DFT results

At the r2SCAN level, pyrite FeS2 shows a ΔHf of -0.51 eV/atom. Measurements on it find a formation enthalpy of -178.2 kJ/mol, or -0.6156 eV/atom (pyrite, 298.15 K).
According to r2SCAN, a tetragonal AlTcGe(001) slab (space group I4mm) (remark: may be polar) has a specific surface energy of 1.83 J m⁻².
According to r2SCAN, WO3 (space group P212121) (remark: without LO-TO splitting) has a highest optical phonon frequency at Γ of 1076 cm⁻¹.
At the r2SCAN level, monoclinic TaTiB2 (space group P21/m) shows a magnetic moment per atom of 0.00 μB/atom.
According to r2SCAN, orthorhombic TaO5As (space group Cmc21) has a largest squared coupling factor of the longitudinal thickness mode of 0.4 %, a maximum longitudinal piezoelectric strain coefficient of 2.4 pC/N, a maximum longitudinal piezoelectric constant e33 of 0.28 C/m2, a largest transverse piezoelectric stress coefficient e31,f of a film clamped in plane of 0.31 C/m2, a g33,max of 16.8 mV m/N and a maximum energy harvesting figure of merit e31,f²/ε of 0.5 GPa.
According to r²SCAN+rVV10, orthorhombic ZnPrRbS3 (space group Pnma) has a mass density of 4.40 g/cm³ and an E_compound − E_competing phases of 20 meV/atom.
According to r2SCAN, rhombohedral In11AuRb6Cs2 (space group R-3c) has a shear modulus μ of 8 GPa and a Young's modulus E of 20 GPa.
At the r2SCAN level, TaMoN (space group P4/nmm) shows a shear modulus μ of 184 GPa and a Young's modulus E of 465 GPa.
At the HSE06 level, CaHg(O2)2 (space group P21/c) shows a magnetic moment per atom of 0.00 μB/atom.
At the r2SCAN level, triclinic Ti3Hf2GeO12 (space group P-1) shows a shear modulus μ of 91 GPa and a Young's modulus E of 237 GPa.
According to r²SCAN, for the best-conducting or the mean polarisation, MgPtSn (space group P-62m) (remark: above a zero of ε1 at 1.50 eV that is too damped to count) has a lowest plasmon excitation energy (polarization-averaged or polarized along the best-conducting direction) of 16.09 eV.
At the r2SCAN level, tetragonal Be4ZnTe5 (space group I-4) shows a V/N of 23.7 Å³ per atom.
According to r2SCAN, NaHg7 (space group P-6m2) has a V/N of 25.8 Å³ per atom.
According to r2SCAN, an orthorhombic Ta3Ge(110) slab (space group Pnma) has a specific surface energy of 2.24 J m⁻².
According to DD-RSH-CAM with spin-orbit coupling, orthorhombic WBa2O5 (space group Cmc21) has a calculated bandgap difference (lowest direct − fundamental, DD-RSH-CAM) of 0.02 eV.
At the Boltzmann equation in the hybrid HSE06, with Ge's mass set to 28.1 level, tetragonal MgGeN2 (space group I-42d) (temperature: 300, mass of: Ge, mass: 28.1) shows a proportion of lattice thermal conductivity due to interband phonon tunnelling at 300 K (Boltzmann transport, HSE06, modified mass for one element) of 0.54 %, a proportion of heat-carrying phonon scattering due to 4-phonon interactions at 300 K (Peierls-Boltzmann equation, HSE06 hybrid functional, one element assigned a different mass) of 2.2 %, a κL-weighted median phonon MFP at 300 K (HSE06 BTE, one element's atomic mass modified) of 141.2 nm, a HSE06 phonon BTE thermal conductivity in the a direction at 300 K with a modified mass for one atomic species of 84.09 W/m·K, a κL along b at 300 K (BTE, HSE06, one element's mass modified) of 84.09 W/m·K and a HSE06 phonon thermal conductivity in the c direction at 300 K from the Boltzmann transport equation with the mass of one atomic species changed of 86.83 W/m·K.
At the HSEsol level, orthorhombic HgLuCsTe3 (space group Cmcm) shows a high-frequency dielectric constant of 6.58, a lowest Γ-point optical vibrational wavenumber of 29 cm⁻¹ and a highest phonon frequency at Γ with the non-analytical term correction of 162 cm⁻¹.
According to r²SCAN+DMFT at 600 K with a fixed double counting, cubic Fe2Mn (space group Fd-3m) (double counting: fixed, bands: r2scan, kelvin: 600) has a relative change in resistivity for a tenfold reduction in the assumed scattering rate of 4 %, a S²σ (paramagnetic, DMFT, T = 600 K) of 0.1 μW/(cm K²) and a κe(600 K) from paramagnetic DMFT of 14.1 W/m·K.
According to r2SCAN, monoclinic AlTiZr4Si2N (space group C2/m) has a magnetic moment per atom of 0.00 μB/atom.
According to r2SCAN, B2 RhSc has a V/N of 16.5 Å³ per atom. As measured, it has a volume of 16.45 Å³/atom (diffraction).
According to r2SCAN, ThV4O12 (space group Pbcn) has a ΔHf of -2.80 eV/atom.
At the PBEsol level, tetragonal RhO2 (space group P42/mnm) shows a V/N of 10.2 Å³ per atom.
According to r2SCAN, cubic PtFe3 (space group Pm-3n) has a magnetic moment per atom of 2.33 μB/atom. Experiment gives PtFe3 (Cu3Au (L1_2) type, ordered, Pm-3m) a saturation moment per atom of 2.2 μB (extrapolated to 0 K, magnetization).
At the r2SCAN level, rhombohedral AlZn4Cu5 (space group R-3m) shows a magnetic moment per atom of 0.00 μB/atom.
According to r2SCAN, the (110) surface of Sr2LaGaV2O9 (space group C2) has a specific surface energy of 1.06 J m⁻².
At the r²SCAN+U level, monoclinic MoAlO3 (space group P21/m) shows a thermal-conductivity-weighted median phonon mean free path Λ50 at 300 K (Boltzmann transport, r2SCAN with Hubbard U) of 114.9 nm and a Γ_4ph/Γ_total of heat-carrying phonons at 300 K (r2SCAN+U, BTE) of 3.8 %.
At the r2SCAN level, trigonal SnBe6Mn2As6 (space group P-31m) shows a shear modulus μ of 44 GPa and a Young's modulus E of 111 GPa.
According to r2SCAN, hexagonal AlB4 (space group P6/mmm) has a magnetic moment per atom of 0.00 μB/atom.
According to PBEsol, with HSE06's band energies, 2H-SnS2 (space group P-3m1) (carriers: electrons) has an electron mobility μe along the most favorable axis, from full electron–phonon matrix elements of 100 cm²/Vs, an in-plane electron mobility (ab plane) of 100 cm²/Vs, an electron weighted mobility μw (mobility × DOS mass^(3/2)) of 180 cm²/Vs, an electron transport lifetime τtr of 21 fs, a magnitude of the Seebeck coefficient at an electron concentration of 10¹⁸ cm⁻³ in that model of 480 μV/K and an electron density-of-states effective mass (HSE06) of 1.53 m_0.
According to phonons alone in PBEsol, with the spins held in order, at 300 K, cubic PdNi6Co (space group Fm-3m) has a phonon-limited electrical resistivity at 300 K of 2.37 μΩ cm and a mean free path of conduction electrons at 300 K limited by lattice vibrations alone of 62.3 nm.
According to r²SCAN+rVV10, tetragonal Al2Ca3SrGe2O12 (space group P-4m2) has a bulk modulus B0 of 191 GPa.
At the HSE06 level, MgCdS2 (space group P3m1) (temperature: 300) shows a lattice thermal conductivity along the most conductive direction at 300 K from the Boltzmann transport equation with HSE06 of 13.19 W/m·K, an average isotopically pure lattice thermal conductivity at 300 K (BTE, HSE06) of 10.75 W/m·K, a 4-phonon scattering normalised by total scattering for heat-transporting modes at 300 K (phonon Boltzmann equation, HSE06 hybrid DFT) of 17.3 %, a Λ at κ_cum/κL = 0.5 (HSE06 phonon BTE, 300 K) of 52.8 nm, a lattice thermal conductivity κa at 300 K (Boltzmann transport, HSE06 hybrid functional) of 13.19 W/m·K and a b-axis lattice thermal conductivity at 300 K (HSE06, phonon BTE) of 13.19 W/m·K.